DFT results

| formula | symmetry | system | method | remark | result | observed |
|---|---|---|---|---|---|---|
| SbTeU | No. 129 | (100) slab, film thickness 10.6 Å | DFT-PBEsol | - | ⟨dNN⟩ 3.039 Å; distance between the top and bottom atomic planes of the slab 8.699 Å; separation of the closest pair of atoms 2.982 Å | - |
| hexagonal H₃LaO₃ | - | neutral vacant H site (VH), 28-atom simulation cell, with respect to the elemental phases | PBEsol+D3(BJ) | doubtful: it includes the strain energy of another functional's geometry | ΔEf 3.07 eV | - |
| Fe₂NiPt₃ | No. 123 | (110) slab, film thickness 7.6 Å | DFT-HSE06 | doubtful: the run may have ended in a false, metastable or unconverged electronic or spin state | net spin moment 1.52 μB/atom | - |
| F₆Tl₂Zr | No. 164 | Cd substitutional on Tl (CdTl), sublattice concentration 1/6 | DFT-HSE06 | - | substitution energy 1.70 eV | - |
| AlMoSb | No. 107 | (100) slab, film thickness 3.4 Å | DFT-HSE06 | doubtful: it includes the strain energy of another functional's geometry | γ_surf 1.81 J/m2 | - |
| Sn2BO3Br | P321 | - | DFT-r2SCAN | - | directionally averaged hole effective mass (harmonic mean) 1.011 m0 | - |
| GeNi₅Si | No. 123 | neutral vacant Ni site (VNi) (11-fold site), 28-atom supercell | DFT (LDA) | - | DOS near EF (about ±0.4 eV) 0.468 states/eV per atom | - |
| ordered Zr₀.₅Ti₁.₅CS | No. 156 | (11-20) slab, film thickness 4.8 Å | DFT (LDA) | - | DOS near EF (about ±0.2 eV) 0.499 states/eV per atom | - |
| HfTiMoCu | P4mm | neutral Hf vacancy, 32-atom cell | DFT-r2SCAN | - | DOS near EF (about ±0.4 eV) 0.885 states/eV per atom | - |
| Pb₃Se₁₂SrZr₄ | No. 6 | - | DFT-r2SCAN | - | enthalpy of formation -1.37 eV atom⁻¹ | - |
| L21 Co₂FeSi | - | - | TASK | - | DOS near EF (about ±0.4 eV) 0.202 states/eV per atom; spin polarization near EF 29.84 %; largest local magnetic moment (spin contribution) 3.176 μ_B | ordered moment 2.6 μB (L2_1 full Heusler, for Fe, 300 K, XMCD at L2) |
| Sb₂Se₅Sn₂ | No. 164 | Ge substitutional on Sb (GeSb), sublattice concentration 1/8 | rVV10 | - | substitution energy 0.12 eV | - |
| In2Se | P63/mmc | neutral In vacancy, 24-atom cell | DFT-PBEsol | - | DOS near EF (about ±0.4 eV) 0.270 states/eV per atom | - |
| Nb4WC2N3 | P-6m2 | Mo substituting for W, 1 in 4 | DFT-PBEsol | - | substitution energy -0.09 eV | - |
| AgSe₂Y | No. 113 | - | DFT-PBEsol | - | bulk modulus K 58 GPa | - |
| MoRu₂ | - | (0001) film, slab thickness of about 13 Å | DFT (LDA) | - | workfunction 4.97 eV | - |
| ordered K₀.₅Na₀.₅TlCl₄ | No. 82 | - | TM | doubtful | directionally averaged hole effective mass (harmonic mean) 3.019 m0 | - |
| SrY4In5 | P4/mmm | (101) surface, 11.1 Å film | rev-vdW-DF2 | - | workfunction 3.49 eV | - |
| ordered In₀.₂₅Al₀.₇₅P₀.₇₅Sb₀.₂₅ | No. 160 | neutral vacant In site (VIn), 32-atom simulation cell, with respect to the elemental phases | r²SCAN+rVV10 | - | ΔEf 4.01 eV | - |
| CaIn₉La₂ | No. 123 | neutral vacant In site (VIn) (site 2 of 4), 24-atom supercell | MS0 | - | DOS near EF (about ±0.4 eV) 0.538 states/eV per atom | - |
| Cd2Hg2ZnS5 | Cm | - | Stillinger-Weber (force field) | - | G_Hill 28.61 GPa; isotropic Young's modulus in the Voigt–Reuss–Hill (VRH) scheme 74.94 GPa; Poisson's ratio νH in the Hill approximation 0.310; longitudinal sound velocity vl (polycrystalline) 4.184 km/s; S-wave velocity of the polycrystalline material 2.197 km/s; ΘD (elastic) 254.1 K | - |
| Au₃Zn₁₃ | No. 38 | neutral vacant Zn site (VZn) (site 1 of 7), 32-atom supercell | DFT-r2SCAN | - | DOS near EF (about ±0.4 eV) 0.270 states/eV per atom | - |
| ordered CdS₀.₂Se₀.₄Te₀.₄ | No. 8 | (010) slab, film thickness 4.4 Å | PET-MAD-S 1.6 (machine-learned potential) | - | γ_surf 0.27 J/m2 | - |
| CuO₂SSr₂ | No. 71 | - | MACE-MPA-0 (machine-learned potential) | doubtful: the cell and its end members may not have kept one structure | enthalpy of mixing ΔH_mix from the Immm end members Sr₂CuO₃ and Sr₂CuS₃ 193.0 meV per atom | - |
| W6PtAl | Pm-3 | - | BEEF-vdW | - | DOS near EF (about ±0.4 eV) 0.526 states/eV per atom | - |
| Cs2BaI4 | C2/m | (010) surface, 12.7 Å film | HISS | - | calculated bandgap 4.46 eV | - |
| Bi₂CaSc | No. 166 | (10-10) slab, film thickness 12.2 Å | DFT-r2SCAN | - | calculated bandgap 0.00 eV | - |
| BaGa₂Pt₂ | No. 129 | neutral vacant Pt site (VPt) (5-fold site), 30-atom supercell | DFT-PBEsol | - | DOS near EF (about ±0.4 eV) 0.542 states/eV per atom | - |
| Bi₂O₅Sr₂ | No. 11 | Ge substitutional on Bi (GeBi) (site 2 of 2), sublattice concentration 1/8 | DFT-PBEsol | - | substitution energy -0.46 eV | - |
| AlLuNb₂O₈ | No. 1 | - | N12 | - | calculated largest eigenvalue gap in the neighborhood of the Fermi level 3.372 eV; calculated energy gap between occupied and unoccupied states 3.372 eV | - |
| InGa3As3Sb | Amm2 | neutral Cu interstitial, 32-atom cell, from the pure elements | MACE-MPA-0 (machine-learned potential) | - | ΔEf 1.29 eV | - |
| ordered W₀.₂Mo₀.₈S₀.₈Se₁.₂ | - | Te substitutional on Se (TeSe) (site 1 of 6) in a sheet, sublattice concentration 1/12 | HISS | - | calculated largest eigenvalue gap in the neighborhood of the Fermi level 2.095 eV; calculated energy gap between occupied and unoccupied states 2.095 eV | - |